Computed values

## RbKCl2 in P4/mmm, (110) surface, 13.1 Å film
PET-OMat-S (machine-learned potential) results
surface energy σ: 0.1 J/m²

## cubic K3Sb in Fm-3m, (110) surface, 17.4 Å film
LDA results
remark: doubtful: the cells may differ in a second way, such as a distortion that only some of them made, so their differences needn't come from the stated change
shortest interatomic contact: 3.345 angstrom

## (100)-oriented θ-alumina surface, 5.8 Å slab
rigid-ion Morse (force field) results
surface energy σ: 1.7 J/m²
observed: Al2O3 (phase not stated): mean surface energy = 0.905 J/m² (face)

## LiMgPtSn in F-43m
GGA-PBEsol results
N(E) within ~0.4 eV of E_F: 0.261 states/eV per atom

## ordered BeZn1.5Cd0.5Te3 in P1
GGA-PBEsol results
aggregate compressional wave velocity V_P: 3.891 km/s
S-wave velocity of the polycrystalline material: 2.133 km/s
Debye temperature Θ_D from the average sound velocity: 236.9 K

## Zr4Co7Si6 in Im-3m, W substituting for Zr, 1 in 8
r²SCAN results
ΔE_sub: 2.4 eV

## AlTaO4 (aluminum tantalate) in C2/m, (001) surface plane, 12.4 Å slab
PBE0@PBE results
valence band maximum below the vacuum level: 8.5 eV

## ordered Zn0.4Cd0.6S0.6Se0.4 in Cm
GGA-PBE results
hole conductivity effective mass (directional harmonic mean): 0.267 mₑ
mixing enthalpy with respect to Cm Cd5S3Se2 and Cm Zn5S3Se2: 9.762 meV atom⁻¹

## ordered WSe1.75Te0.25 in P3m1, neutral Se interstitial, 36-atom supercell, elemental reference states
PBE+D3(BJ) results
energy of formation: 2.2 eV

## In4GaAlN6 in P3m1
GGA-PBEsol results
cell parameter a: 3.402 angstrom
unit cell dimension c: 16.70 angstrom

## alpha-Ga2O3 in R-3c, (0001) surface, 9.0 Å film
GGA-PBEsol results
valence band maximum below the vacuum level: 6.9 eV

## Si2GeC in P63mc
SevenNet-0 (machine-learned potential) results
remark: doubtful: it relaxed to a cell whose proportions differ from the given one's by over 8%
E_f: 0.2 eV/atom

## ordered Sn0.5Ge0.5Sb2Te4, substitutional Pb on the Sb site (site 3 of 4) in a sheet, 25% Pb substitution
GGA-PBEsol results
calculated largest spacing between adjacent energy levels near the Fermi level: 0.448 eV
calculated HOMO-LUMO gap: 0.000 eV

## NbCoPb in F-43m
GGA-PBE results
remark: doubtful
hole conductivity effective mass (directional harmonic mean): 1.358 mₑ

## (001)-oriented rock-salt magnesium oxide surface, 10.5 Å slab
LDA results
electron affinity: 1.3 eV
observed: MgO (rocksalt, Fm-3m): electron affinity = 0.85 eV (300 K)

## SrHfBi4Sb2 in P-4m2
GGA-PBEsol results
remark: doubtful: the cell and its end members may not have kept one structure
mixing enthalpy with respect to P4/mmm SrHfBi6 and P4/mmm SrHfSb6: -5.506 meV atom⁻¹

## ordered W0.5Mo0.5S0.5Se1.5 in P3m1, neutral W antisite on the Se site (site 2 of 3), supercell size: 24 atoms
rev-vdW-DF2 results
average outward breathing displacement of the defect's nearest neighbours: -0.090 angstrom
maximum host-atom displacement Δr_max: 0.090 angstrom

## vacancy-ordered double perovskite cesium platinum iodide, neutral vacancy on the Cs sublattice, supercell size: 36 atoms
GGA-PBEsol results
remark: doubtful: the moment doesn't fit the electron count, so bands are partly filled on this k-mesh
calculated largest spacing between adjacent energy levels near the Fermi level: 0.339 eV
calculated HOMO-LUMO gap: 0.000 eV
observed: undoped Cs2PtI6 (Fm-3m): optical gap = 1.3 eV (powder, UV-vis-NIR with integrating sphere)

## CdHg3STe3 in Pmm2
GGA-PBE results
polycrystalline shear modulus in the Voigt-Reuss-Hill approximation: 13.01 GPa
VRH-averaged elastic modulus E: 34.91 GPa
Poisson's ratio (Voigt–Reuss–Hill average): 0.342
aggregate compressional wave velocity V_P: 2.808 km/s
S-wave velocity of the polycrystalline material: 1.375 km/s
Debye temperature Θ_D from the average sound velocity: 141.8 K

## MgHfN2 in I-42d, (110) surface, 8.6 Å film
HSE06@PBE results
electron affinity: 2.3 eV

## InGaAlAs3 in Cm
LDA results
cell parameter a: 15.10 angstrom
b: 4.046 angstrom
unit cell dimension c: 9.694 angstrom

## (111)-oriented fcc copper surface, 12.3 Å slab
EAM (force field) results
surface energy σ: 1.2 J/m²
observed: Cu (Fm-3m): mean surface energy = 1.65 J/m² (solid-vapour)

## (110)-oriented zinc-blende indium antimonide surface, 9.2 Å slab
GGA-PBEsol results
valence band maximum below the vacuum level: 4.6 eV
observed: ionisation energy = 4.84 eV (single crystal, (110) face, 1x1 surface)

## ordered InSe0.5S0.5 in P-3m1, 2D form, 2L
HSEsol results
electron affinity: 4.3 eV

## ordered SnSe0.5S1.5, neutral S antisite on the Sn site (next to 4 S and 2 Se) in a sheet, 36-atom supercell, elemental reference states
LDA results
remark: doubtful: it includes the strain energy of another functional's geometry
energy of formation: 2.1 eV

## ordered PdGe0.25Si0.75 in Pm
GGA-PBEsol results
density: 8.139 g/cm³
mean NN distance: 2.439 angstrom
cell parameter a: 5.587 angstrom
b: 3.475 angstrom
unit cell dimension c: 6.122 angstrom
∠(a, c) of the conventional cell: 90.01 °

## 6H-silicon carbide, substitutional N on the C site (site 3 of 3), on 1 of 24 sublattice sites
r²SCAN results
cell parameter a: 3.075 angstrom
unit cell dimension c: 15.08 angstrom
mean dopant–neighbour distance over the 4 closest atoms: 1.917 angstrom
ΔV_atom/V_atom: -0.436 %

## TiO2 in Pnma, (010) surface, 5.7 Å film
HSE results
valence band maximum below the vacuum level: 8.9 eV
observed: TiO2 (anatase, I41/amd): ionisation energy = 7.3 eV (valence band maximum relative to vacuum)

## (100)-oriented Co2NiSi6 surface in I4/mmm, 3.8 Å slab
GGA-PBE results
mean NN distance: 2.297 angstrom
film thickness t from the outermost nuclear positions: 2.100 angstrom
shortest interatomic contact: 2.278 angstrom

## (11-20)-oriented ordered Ga0.5Al0.5N surface in R3m, 7.9 Å slab
GGA-PBE results
surface energy σ: 2.0 J/m²

## (110)-oriented zinc-blende cadmium telluride surface, 7.0 Å slab
HSE06@PBE results
calculated direct band gap: 2.109 eV
observed: bulk CdTe (F-43m): band gap = 1.5 eV (bulk)

## Nb4CN4 in I4/m
PET-OMat-S (machine-learned potential) results
E_f: -0.8 eV/atom